Simulation summary

crystal & space group & system & method & remark & highest optical phonon frequency at Γ [cm-1] & measured \\
\hline
stannic oxide (SnO$_2$) & P4$_2$/nmc & - & r²SCAN & doubtful: two programs disagree under PBEsol; without LO-TO splitting & 736 & SnO2 (rutile, P42/mnm): highest zone-centre phonon = 782 cm⁻¹ (single crystal, B2g, Raman active) \\
Si$_2$CGe & I$\bar{4}$2d & +0.75% biaxial strain in the (100) plane & PBEsol & without LO-TO splitting & 693 & - \\
YLuZr2O7 & Imma & - & PBEsol & without LO-TO splitting & 772 & - \\
rock-salt silver(I) chloride & - & +4.5% shear strain between [001] and [110] & PBEsol & without LO-TO splitting & 124 & unstrained AgCl (Fm-3m): highest zone-centre phonon = 119 cm⁻¹ (25 K, far-infrared reflection) \\
AlB2-type titanium diboride & P6/mmm & - & PBEsol & without LO-TO splitting & 902 & - \\
tin carbide (SnC) & P6$_3$mc & - & PBE & without LO-TO splitting & 631 & - \\
Al3Au & Pm-3m & - & LDA & without LO-TO splitting & 309 & - \\
ordered In$_{0.25}$Ga$_{0.5}$Al$_{0.25}$Sb & Pm & - & PET-OMAD-S (machine-learned potential) & without LO-TO splitting & 305 & - \\
K$_2$CuAs & Cmcm & at 4.5 GPa & PBE & without LO-TO splitting & 297 & - \\
wurtzite boron nitride & - & +3% biaxial strain in the (0001) plane & PBE & without LO-TO splitting & 1078 & unstrained BN (hexagonal, AA' stacking, P63/mmc): highest zone-centre phonon = 1366 cm⁻¹ (Raman spectroscopy) \\
SnSiO4 & Cc & - & MACE-MPA-0 (machine-learned potential) & without LO-TO splitting & 1033 & - \\
ordered Sn$_{0.25}$Ge$_{0.75}$ & P$\bar{3}$m1 & +3% biaxial strain in the (0001) plane & PBEsol & without LO-TO splitting & 259 & - \\